Task: estimate the r²SCAN+rVV10 result for orthorhombic calcium cobalt copper oxide Ca₂CoCuO₄ (space group Cmmm) (remark: doubtful).
Answer: volume per atom 11.8 Å3/atom

Q: What does DFT-PBEsol give for monoclinic intermetallic MnRh₃Ga₂ (space group P2/m)?
A: The volume per atom is 13.4 Å3/atom.

Task: estimate the DFT-PBEsol result for orthorhombic lanthanum germanide LaGe (space group Cmcm).
Answer: volume per atom 25.8 Å3/atom
Measurements on it find a volume of 26.46 Å³/atom (diffraction).

Task: estimate the DFT (r2SCAN) result for monoclinic ordered Hf₀.₅Ti₁.₅MoC₂N (space group C2).
Answer: volume per atom 10.4 Å3/atom

Q: What does DFT-PBEsol give for orthorhombic intermetallic AgAuSn₈ (space group C222)?
A: The volume per atom is 24.9 Å3/atom.

Task: estimate the PET-OMat-S (machine-learned potential) result for Zr3TiMo4Ge4 (space group Pm).
Answer: volume per atom 17.2 Å3/atom

Task: estimate the DFT (r2SCAN) result for orthorhombic intermetallic Au₂Zn₂Al (space group Cmc2₁).
Answer: volume per atom 16.3 Å3/atom

Q: What does DFT-PBEsol give for orthorhombic silver aluminum selenide AgAlSe₂ (space group Fdd2)?
A: The volume per atom is 24.1 Å3/atom.
In the lab, AgAlSe2 (I-42d) shows a volume of 23.83 Å³/atom (diffraction).

Q: What does LDA+SOC give for trigonal palladium gold antimonide PdAuSb₂ (space group P3̄m1)?
A: The volume per atom is 21.1 Å3/atom.

Task: estimate the DFT-PBEsol result for orthorhombic ordered Rb₀.₅Li₀.₅HCl₂ (space group I222).
Answer: volume per atom 22.3 Å3/atom

Task: estimate the DFT (r2SCAN) result for Cs4CaF5 (space group I4/m).
Answer: volume per atom 28.8 Å3/atom

Q: What does DFT (r2SCAN) give for zinc-blende BP (space group F-43m)?
A: The volume per atom is 11.6 Å3/atom.
Measurements on it find a volume of 11.68 Å³/atom (diffraction).